MgAu$_{2}$SiSe$_{4}$ (I$\bar{4}$2m) | LDA (remark: doubtful: it includes the strain energy of another functional's geometry) | ΔE$_{f}$ -0.32 eV atom⁻¹
Zr$_{5}$Al (Cmmm) | PBEsol | polycrystalline shear modulus in the Voigt-Reuss-Hill approximation 35.35 GPa | Young's modulus E in the Hill approximation 95.06 GPa | ν$_{H}$ 0.344 | speed of sound (longitudinal, polycrystalline) 4.841 km s⁻¹ | S-wave velocity of the polycrystalline material 2.358 km s⁻¹ | Θ$_{D}$ (elastic) 285.7 K
NiSn (P63/mmc), -0.75% uniaxial strain along [0001] | r2SCAN | lowest ω$_{opt}$(Γ) (< 0 if imaginary) 135.8 cm-1
CaSc$_{3}$ (P$\bar{6}$m2) | PBEsol | V/N 26.6 A^3/atom
La$_{3}$Au$_{3}$SbAs$_{2}$H$_{3}$ (R3) | PET-MAD-S 1.6 (machine-learned potential) | polycrystalline shear modulus in the Voigt-Reuss-Hill approximation 30.91 GPa | Young's modulus E in the Hill approximation 81.52 GPa | maximum zone-centre vibrational frequency of the computational cell 1163 cm-1 | ΔE$_{mix}$ vs. P3m1 LaAuAsH and P3m1 LaAuSbH 4.255 meV atom⁻¹ | ν$_{H}$ 0.319 | speed of sound (longitudinal, polycrystalline) 3.571 km s⁻¹
Au$_{2}$Br$_{3}$Cl (Pm), 2 GPa | r²SCAN+D3(BJ) | unit-cell parameter a 6.688 Å | length of lattice vector b 3.676 Å | unit cell dimension c 7.121 Å | ρ 7.289 g/cc | mean NN distance 2.516 Å | shortest Br nearest-neighbour distance 2.543 Å
Ga4PN2Sb (P-4m2) | LDA (remark: without LO-TO splitting) | highest-frequency Γ mode without LO–TO splitting 515 cm-1
ScAgS$_{2}$ (P$\bar{4}$2$_{1}$m) | PBEsol | V/N 18.5 A^3/atom
Ta$_{4}$CuNi$_{2}$ (Cmmm) | SOGGA | calculated bandgap 0.00 eV
LiNa$_{2}$CuO$_{2}$ (I4/mmm) | PET-MAD-S 1.6+D3(BJ) (machine-learned potential) | V/N 13.5 A^3/atom
In$_{3}$GaAlN$_{5}$ (R3m) | PBEsol0+SOC | calculated bandgap 1.87 eV
HfGeO$_{4}$ (I$\bar{4}$m2) | PBEsol | calculated lowest direct band-gap energy E$_{dir}$ 3.344 eV
BaPdAgCd (R3m) | HSE06 | V/N 27.6 A^3/atom
InSiS3 (P-31m), -0.5% biaxial strain in the (0001) plane | r²SCAN+D3(BJ) | lowest ω$_{opt}$(Γ) (< 0 if imaginary) 59.11 cm-1
Ta$_{2}$AuMg (P4/mmm) | HSE06 | density of states within about 0.2 eV of the Fermi energy 0.521 states/eV per atom | ⟨v$_{F}$⟩ 6.188 10⁵ m/s | polycrystalline shear modulus in the Voigt-Reuss-Hill approximation 58.16 GPa | Young's modulus E in the Hill approximation 153.3 GPa | elastic stiffness constant C$_{11}$ 266.8 GPa | elastic stiffness constant C$_{12}$ 68.54 GPa
CuTi$_{2}$Sb$_{2}$P (Cm) | PET-OMAD-S (machine-learned potential) (remark: doubtful: it relaxed to a cell whose proportions differ from the given one's by over 8%) | ΔE$_{f}$ -0.40 eV atom⁻¹
cubic TaC, -1% equibiaxial strain in (110) | PET-OMat-S (machine-learned potential) | V/N 11.1 A^3/atom [measured: unstrained TaC (Fm-3m): volume = 11.04 Å³/atom (diffraction)]
IrCu4Al3 (P3m1) | AM05 | density of states within about 0.2 eV of the Fermi energy 0.349 states/eV per atom
RbHCl2 (I4/mcm) | LDA | elastic stiffness constant C$_{44}$ 9.29 GPa | maximum zone-centre vibrational frequency of the computational cell 1179 cm-1 | ν$_{H}$ 0.297 | speed of sound (longitudinal, polycrystalline) 3.477 km s⁻¹ | S-wave velocity of the polycrystalline material 1.869 km s⁻¹ | Θ$_{D}$ (elastic) 216.2 K
BaB$_{2}$ZrO$_{6}$ (R$\bar{3}$) | HSE06+BSE | exciton binding energy (lowest direct state) 1.029 eV | lowest optically allowed excitonic transition energy 5.424 eV | index of refraction n at a wavelength of 589 nm accounting for electron-hole attraction 1.921
Ti$_{2}$WCu (Fm$\bar{3}$m) | HSE06 | ΔE$_{f}$ 0.07 eV atom⁻¹
KCuC$_{2}$ (P4/mmm) | r2SCAN | ΔE$_{f}$ 0.17 eV atom⁻¹
Cu4Fe2SiGeS8 (Pm) | HISS | calculated bandgap 2.60 eV
CrB-type YGe (Cmcm) | PBEsol | density of states within about 0.2 eV of the Fermi energy 0.491 states/eV per atom | ⟨v$_{F}$⟩ 4.634 10⁵ m/s